First-principles data

Compound  Symmetry  System  Functional  Remark  Result  experiment
NbMoPt2  Pmm2  -  PBEsol+SOC  doubtful: it includes the strain energy of another functional's geometry  ΔHf -0.51 eV/atom  -
HfTiS4  P-4m2  -  rSCAN  -  calculated Eg (direct) 0.588 eV  -
24R-SiC  R3m  (10-10) biaxial strain, ε = +1.6%  MEAM (force field)  -  atomic volume 10.6 Å3/atom  unstrained SiC (24-layer polytype, R3m): volume = 10.37 Å³/atom (diffraction)
wurtzite SiGe  P63mc  (11-20) biaxial strain, ε = +2.4%  GW (G0W0@LDA)  doubtful: the step to a band edge, which was taken from another method's bands, may not hold here  calculated bandgap energy 0.53 eV  Si0.5Ge0.5 (alloy, amorphous): optical gap = 1.43 eV (film, hydrogenated a-Si,Ge:H, about 50 at.% Ge, magnetron sputtered, Tauc plot)